Simulation summary

WSnO5 in I4mm, no. 107 / PET-OMAD-S (machine-learned potential) / minimum optical phonon frequency ω_min at the Γ point (imaginary modes negative) -155.4 cm⁻¹
HgZnTe2 in P3m1 / DFT (LDA) / minimum optical phonon frequency ω_min at the Γ point (imaginary modes negative) 26.42 cm⁻¹
4H-silicon carbide in P63mc, no. 186, +1% uniaxial strain along [0001] / PBE+D3(BJ) / minimum optical phonon frequency ω_min at the Γ point (imaginary modes negative) 190.8 cm⁻¹ / average ε_∞ 7.098; vs lab value: unstrained SiC (4-layer polytype, P63mc): electronic permittivity = 6.56 (in the basal plane, long-wavelength limit of Cauchy fit to measured indices)
CdZnS2 in P3m1, +1% biaxial strain in the (0001) plane / DFT-PBEsol / minimum optical phonon frequency ω_min at the Γ point (imaginary modes negative) 54.12 cm⁻¹ / average ε_∞ 6.173 / zero-frequency electronic refractive index (directional average) 2.485
LiHF2 in R-3m / DFT-PBEsol / minimum optical phonon frequency ω_min at the Γ point (imaginary modes negative) 161.2 cm⁻¹ / average ε_∞ 1.941
PtCoFe6 in P4/mmm, no. 123 / PET-OMat-S (machine-learned potential) / minimum optical phonon frequency ω_min at the Γ point (imaginary modes negative) 118.5 cm⁻¹
Na2CdSe2O6 in R-3m / DFT (LDA) / minimum optical phonon frequency ω_min at the Γ point (imaginary modes negative) -140.7 cm⁻¹ / average ε_∞ 3.333 / zero-frequency electronic refractive index (directional average) 1.826 / optical anisotropy Δn (n_e − n_o) -0.221
CuPt-ordered InGaP2 in R3m, +3% biaxial strain in the (0001) plane / MACE-MPA-0 (machine-learned potential) / minimum optical phonon frequency ω_min at the Γ point (imaginary modes negative) 68.75 cm⁻¹
Be2CaCS in P3m1, no. 156, +2.4% biaxial strain in the (0001) plane / SevenNet-l3i5 (machine-learned potential) / minimum optical phonon frequency ω_min at the Γ point (imaginary modes negative) 160.5 cm⁻¹
BiAlSr2O6 in Fm-3m, no. 225, on the lattice of Sr2AlTaO6 / DFT-PBE / minimum optical phonon frequency ω_min at the Γ point (imaginary modes negative) -171.2 cm⁻¹ / optical anisotropy Δn (n_e − n_o) 0.000
ordered Sn0.5Ge0.25Si0.25 in P-4m2, no. 115, -1.5% biaxial strain in the (001) plane / GFN1-xTB (tight binding) / minimum optical phonon frequency ω_min at the Γ point (imaginary modes negative) 15.58 cm⁻¹
HfNbO4 in P-4m2 / MACE-MPA-0 (machine-learned potential) / minimum optical phonon frequency ω_min at the Γ point (imaginary modes negative) 60.39 cm⁻¹